First-principles data

Formula  Symmetry  System  Functional  Result  measured
rhombohedral Sn2K2O3  -  substitutional Bi impurity at the Sn site (Bi(Sn)), 1 in 8  DFT (PBE)  a 6.145 Å; lattice parameter c 14.38 Å; average bond length at the dopant site (3 nearest neighbors) 2.151 Å; atomic volume change ΔΩ/Ω0 -0.638 %  -
SrSiN2  P2_1/c  -  DFT (PBEsol)  a 5.928 Å; b lattice parameter 7.250 Å; lattice parameter c 5.508 Å; ρ 4.376 g/cc; avg. NN distance rNN 1.940 Å; β angle of the conventional unit cell 112.8 deg  a = 5.975, b = 7.283, c = 5.497 Å (150 K, X-ray diffraction, on the paper's own axes)
TaHfC2  R-3m  -  DFT (PBEsol)  a 3.190 Å; lattice parameter c 15.68 Å  -
Mg2SO  P4/mmm  substitutional Cl impurity at the S site (Cl(S)), under +0.5% of biaxial strain in the (001) plane, 1 in 8  DFT (PBEsol)  a 3.418 Å; lattice parameter c 4.810 Å; average bond length at the dopant site (6 nearest neighbors) 2.455 Å; atomic volume change ΔΩ/Ω0 1.397 %  -